Calculations on As substituting for Se (2-fold site) in LiPSe2 (Cc) (under +2.4% of biaxial strain in the (100) plane (on the ordered crystal's own axes), 1 in 16) with DFT-PBE yield a substitution energy of 1.10 eV. Calculations on hafnium tantalum niobium carbide (HfTaNbC3) (Imm2) with DFT-r2SCAN yield a density of states within about 0.2 eV of the Fermi level of 0.280 states/eV per atom. Calculations on aluminum indium gallium arsenide (Al2InGa5As8) (Cm) with DFT-r2SCAN yield a formation energy of -0.48 eV per atom. With DFT (LDA), we obtain for copper sulfide (CuS) (Cmcm) a volume of 15.8 Å³ per atom. In experiments on it, the volume is 16.71 Å³/atom (8 K, diffraction). Calculations on the (11-20) face of magnesium phosphide (Mg3P2) (P-3m1) (6.2 Å thin film) with DFT-r2SCAN yield an ionization energy of 4.77 eV. With DFT-PBE, we obtain for indium aluminum gallium oxide (InAl2GaO6) (Cm) a volume of 11.3 Å³ per atom. With DFT-HSE06, we obtain for the (010) surface of GeSc2SeTe3 (Imm2) (5.8 Å film) an electron affinity of 3.83 eV. Calculations on tantalum tungsten titanium carbide (Ta2W2TiC5) (I4/mmm) with PET-MAD-S 1.6 (machine-learned potential) yield a shear modulus (Hill average) of 167.1 GPa, a Young's modulus (Hill average) of 421.3 GPa, an elastic constant C11 of 503.0 GPa, an elastic constant C12 of 279.4 GPa, an elastic constant C13 of 114.6 GPa and an elastic constant C33 of 616.8 GPa. Calculations on the (11-20) face of Bi1 Se1 Te1 Tl1 (R3m) (6.5 Å thin film) with DFT (LDA) yield an ionization energy of 4.65 eV. With PET-OMat-S (machine-learned potential), we obtain for the (11-20) face of Ge5 Si1 (P3m1) (H-terminated 4.0 Å slab) a surface energy relative to the bulk and H2 molecules of 0.203 J/m². Calculations on the Hf-Ti-Ga compound HfTiGa4 (I-4m2) with DFT-PBE yield a density of states within about 0.4 eV of the Fermi level of 0.364 states/eV per atom. With HSE06@PBE, we obtain for the (11-20) face of Ca1 Cl1 F1 (P63/mmc) (7.9 Å thin film) an electron affinity of 1.31 eV.